zinc-blende CdTe in F-43m, +0.75% biaxial strain in the (001) plane by PBEsol+D3 (remark: without LO-TO splitting) -> highest zone-center phonon frequency 149 cm⁻¹ [measured: unstrained CdTe (F-43m): highest zone-centre phonon 141 cm⁻¹ (Raman scattering)]
ideal beta-cristobalite GeO2 in Fd-3m by HSE06@PBE -> calculated band gap 4.65 eV [measured: GeO2 (rutile, P42/mnm): band gap 4.68 eV]
Pb2SSeSn2Te2 in Pm, (001)-plane biaxial strain: +0.5% by GGA-PBE -> longest distance from Pb to its first shell of neighbours 3.435 Å, strain normal to the (001) plane -0.563 %
BiPO4 (bismuth phosphate) in Cmmm by GGA-PBE -> volume 11.9 Å³ per atom [measured: BiPO4 (P21/m): volume 13.44 Å³/atom (diffraction)]
WN (tungsten mononitride) in P6_3/mmc, (0001)-plane biaxial strain: -1.5% by GGA-PBEsol -> lattice constant a 2.789 Å, lattice constant c 11.60 Å, density 16.82 g/cm³, mean distance to the nearest neighbour 2.148 Å, shortest distance from W to its first shell of neighbours 2.130 Å, longest distance from W to its first shell of neighbours 2.204 Å [measured: unstrained WN (phase not stated): density 15940 kg/m³]
zirconium tungsten titanium silicide ZrW2TiSi4 in Pm, +1.5% (001) biaxial strain, out-of-plane dimension fixed by MACE-MPA-0 (machine-learned potential) (remark: doubtful: it relaxed to a cell whose proportions differ from the given one's by over 8%) -> energy relative to the unstrained cell 7.222 meV/atom, mean in-plane stress, positive in tension 4.961 GPa
Ru-Co compound RuCo6 in Cmcm by r²SCAN -> net magnetic moment 1.73 μB per atom
Sc (scandium) in R-3m by SCAN -> density of states within about 0.2 eV of the Fermi level 1.813 states/eV per atom, mean Fermi velocity 2.184 10⁵ m/s
alpha-NiS in P63/mmc by GGA-PBEsol -> lattice constant a 3.406 Å, lattice constant c 5.079 Å, density 5.906 g/cm³, mean distance to the nearest neighbour 2.341 Å [measured: a = 9.62 Å (β, hexagonal), density 5.5 g/cm³ (NiAs type)]
Sr2FeH6 in Fm-3m by GGA-PBE -> density 3.808 g/cm³, mean distance to the nearest neighbour 1.850 Å, lattice constant a 7.450 Å, mean distance from the Sr site to its 12 nearest neighbours 2.645 Å
Y2TaPO8 in Cm by GGA-PBE -> volume 11.8 Å³ per atom
MoTe2 (molybdenum ditelluride), two-dimensional (2D) nanosheet by CHGNet 0.3.0 (machine-learned potential) -> lowest optical phonon at the zone centre (negative if imaginary) 92.13 cm⁻¹
Zr3GeO8 in Pmmm by SevenNet-l3i5 (machine-learned potential) -> formation energy -2.69 eV per atom
C15 Cu2Mg, P = 15 GPa by GGA-PBEsol -> lattice constant a 6.689 Å, density 6.719 g/cm³, mean distance to the nearest neighbour 2.501 Å, shortest distance from Cu to its first shell of neighbours 2.365 Å, longest distance from Cu to its first shell of neighbours 2.365 Å, change in volume -10.52 % [measured: Cu2Mg (Cu2Mg type (C15), Fd-3m) at ambient pressure: a = 7.04 Å; Cu2Mg (Fd-3m) at ambient pressure: density 5.76 g/cm³ (single crystal, 298 K)]
TiS (titanium monosulfide) in P6_3/mmc, uniaxial [0001] strain of +0.8% by GGA-PBEsol -> mean transverse strain -0.266 %
Cr2I2OTe in Pmm2 by rev-vdW-DF2 -> formation energy -0.53 eV per atom